First-principles data

According to GGA-PBEsol, monoclinic La₃YO₆ [Cm, #8] has a volume of 15.3 Å³ per atom. According to GGA-PBEsol, hexagonal TaW₂N₃ [P-62c, #190] ((0001) biaxial strain, ε = +2.4%) has a volume of 10.6 Å³ per atom. At the GFN1-xTB (tight binding) level, rock-salt lead selenide [Fm-3m, #225] ((111) biaxial strain, ε = +1%) shows a volume of 26.1 Å³ per atom. In experiments on unstrained PbSe (Fm-3m), the volume is 28.67 Å³/atom (298 K, diffraction). According to r²SCAN, ZrTiSi4 [F222] (+0.8% biaxial strain in the (010) plane) has a volume of 15.6 Å³ per atom. At the MACE-MPA-0 (machine-learned potential) level, monoclinic W₂TiMoO₈ [Cm, #8] (remark: doubtful: it relaxed to a cell whose proportions differ from the given one's by over 8%) shows a volume of 13.5 Å³ per atom. According to GGA-PBE, monoclinic AuCu₃Sb₄ [P2/m, #10] has a volume of 21.3 Å³ per atom. At the GFN1-xTB (tight binding) level, InGa3O6 [R3] (+0.75% uniaxial strain along [0001]) shows a volume of 11.1 Å³ per atom. According to GFN1-xTB (tight binding), B20 CoSi [P213] (+0.5% biaxial strain in the (001) plane) has a volume of 11.6 Å³ per atom. According to PET-OMat-S (machine-learned potential), trigonal Mg₂CdZn₃O₆ [P3m1, #156] has a volume of 10.6 Å³ per atom. According to GGA-PBE, monoclinic PtIr₃GeSi₃ [Pm, #6] has a volume of 15.1 Å³ per atom. According to DFT-LDA, 2H-silicon carbide has a volume of 10.2 Å³ per atom. Measurements on it find a volume of 10.34 Å³/atom (diffraction). According to MEAM (force field), FeCo6 [Cmcm] has a volume of 11.7 Å³ per atom. At the rev-vdW-DF2 level, vulcanite copper monotelluride [Pmmn, #59] shows a volume of 22.7 Å³ per atom. Experimentally, it has a volume of 21.37 Å³/atom (diffraction). At the PET-OMat-S (machine-learned potential) level, K5Cl4I [R-3m] shows a volume of 35.0 Å³ per atom. At the rigid-ion Morse (force field) level, cubic strontium titanate [Pm-3m, #221] (starting from the Pm-3m structure) shows a volume of 12.1 Å³ per atom. As measured, it has a volume of 11.91 Å³/atom (diffraction). At the r²SCAN level, YGa2 [P6/mmm] shows a volume of 20.9 Å³ per atom. In the lab, it shows a volume of 21.10 Å³/atom (diffraction). At the GGA-PBEsol level, M'-lutetium tantalate ([010] axis strained uniaxially by +1.5%) shows a volume of 11.9 Å³ per atom. In the lab, unstrained LuTaO4 (P2/c) shows a volume of 11.92 Å³/atom (diffraction). According to MACE-MPA-0 (machine-learned potential), orthorhombic PZT 50/50 (Pb₂ZrTiO₆) [Pmm2, #25] ((001) biaxial strain, ε = -1%) (remark: doubtful: it relaxed to a cell whose proportions differ from the given one's by over 8%) has a volume of 14.9 Å³ per atom. At the DFT-LDA level, hexagonal niobium phosphide (NbP) [P-6m2, #187] shows a volume of 15.3 Å³ per atom. At the Stillinger-Weber (force field) level, trigonal Zn₂SSe [P3m1, #156] shows a volume of 21.4 Å³ per atom. According to MACE-MPA-0 (machine-learned potential), rhombohedral GaAl₃O₆ [R-3, #148] (R-3 ordering, 12% unlike pairs) has a volume of 9.0 Å³ per atom. At the PET-OMat-S (machine-learned potential) level, cubic barium zirconate [Pm-3m, #221] ([001] axis strained uniaxially by +2.25%) shows a volume of 15.4 Å³ per atom. In the lab, unstrained BaZrO3 (Pm-3m) shows a volume of 14.73 Å³/atom (diffraction). According to GGA-PBEsol, B2 BeNi ((001) biaxial strain, ε = +1.6%) has a volume of 8.7 Å³ per atom. At the GGA-PBEsol level, cubic zirconium nitride fluoride (ZrNF) [F-43m, #216] shows a volume of 11.4 Å³ per atom. At the DFT-LDA level, trigonal Ga₄PAsSb₂ [P3m1, #156] shows a volume of 24.6 Å³ per atom. According to GGA-PBEsol, Cu3Au-type MnPt₃ has a volume of 14.5 Å³ per atom. In the lab, it shows a volume of 14.83 Å³/atom (diffraction). According to PET-OMAD-S (machine-learned potential), Ag5PS4Cl2 [Amm2] (+3% uniaxial strain along [001]) has a volume of 20.7 Å³ per atom. As measured, unstrained Ag5PS4Cl2 (Amm2) has a volume of 21.53 Å³/atom (diffraction). At the SevenNet-l3i5 (machine-learned potential) level, monoclinic GeSi₃ [Cm, #8] ([100] axis strained uniaxially by +0.5%) shows a volume of 21.2 Å³ per atom. According to DFT-LDA, Li2GeMoO6 [R-3] has a volume of 9.3 Å³ per atom. At the GFN1-xTB (tight binding) level, orthorhombic SnSi₇ [Amm2, #38] ((001) biaxial strain, ε = +1%) shows a volume of 23.2 Å³ per atom. According to MACE-MPA-0 (machine-learned potential), trigonal lithium hexafluoromanganate(IV) (Li₂MnF₆) [P-3m1, #164] ((0001) biaxial strain, ε = -1%) has a volume of 10.8 Å³ per atom. In experiments on unstrained Li2MnF6 (P-3m1), the volume is 10.44 Å³/atom (diffraction). According to Stillinger-Weber (force field), Cd5S2Se2Te [I-4m2] (-1.5% uniaxial strain along [001]) has a volume of 27.5 Å³ per atom.